Calculated properties

Crystal & Symmetry & System & Theory & Remark & Highest zone-center phonon [cm⁻¹] & experimental value \\
\hline
ordered In0.75Ga0.25Sb & P-43m & - & DFT-PBE & doubtful; without LO-TO splitting & 176 & - \\
Al4Cr3C6 & R-3m & - & PET-OMat-S (machine-learned potential) & without LO-TO splitting & 832 & - \\
As1 Br1 Zn2 & R3m & under uniaxial strain of +2.25% in the [11-20] direction & vdW-DF & without LO-TO splitting & 246 & - \\
Co1 Pt1 Si2 & Pmc21 & - & DFT-PBE & without LO-TO splitting & 425 & - \\
Nb1 Ta5 & Pmmm & - & PET-MAD-S 1.6 (machine-learned potential) & without LO-TO splitting & 183 & - \\
ordered CaCl1.5Br0.5 & P-6m2 & - & DFT-PBE & without LO-TO splitting & 278 & - \\
trigonal tellurium & - & under 4.5 GPa & r²SCAN+rVV10 & without LO-TO splitting & 136 & Te (crystalline tellurium (helical chains), P3121) at ambient pressure: highest zone-centre phonon 144 cm⁻¹ (Raman spectroscopy) \\
arsenic(III) selenide & C2/m & cell parameters taken from As2Te3 & rVV10 & without LO-TO splitting & 228 & - \\
ordered CdS0.2Se0.8 & R3m & - & DFT (LDA) & without LO-TO splitting & 282 & - \\
CsCl-type YCu & - & - & SevenNet-0 (machine-learned potential) & without LO-TO splitting & 100 & - \\
In1 N3 Sc2 & Immm & - & DFT-PBE & without LO-TO splitting & 531 & - \\
Al3 As3 Mn6 Ta1 & P-6m2 & - & PET-OMat-S (machine-learned potential) & without LO-TO splitting & 434 & - \\
HgZnSe2 & P3m1 & - & Stillinger-Weber (force field) & without LO-TO splitting & 317 & - \\
Al1 In5 N4 P2 & Cm & - & MACE-MPA-0+D3(BJ) (machine-learned potential) & without LO-TO splitting & 607 & - \\
Ag1 B4 C4 In1 & P2/m & - & PET-MAD-S 1.6 (machine-learned potential) & without LO-TO splitting & 1136 & - \\
As1 Cd1 P1 Ti1 & R3m & (0001) biaxial strain, ε = -2% & DFT-PBEsol & without LO-TO splitting & 437 & - \\